{"compound": "zinc sulfide", "space_group": "P3m1", "system": "biaxial ε_∥ = +2%, (10-10) plane", "method": "HSE06", "volume [Å³/atom]": 20.4, "lab value": "unstrained ZnS (16-layer polytype, P63mc): volume 19.78 Å³/atom (diffraction)"}
{"compound": "ordered PbGe0.75Sn0.25", "space_group": "R3m", "method": "LDA", "volume [Å³/atom]": 32.4}
{"compound": "ZrIn2F6", "space_group": "P-3m1", "system": "biaxial ε_∥ = -1.2%, (0001) plane", "method": "rVV10", "volume [Å³/atom]": 17.4}
{"compound": "SnHfO4", "space_group": "C2/c", "method": "PBEsol", "volume [Å³/atom]": 11.3}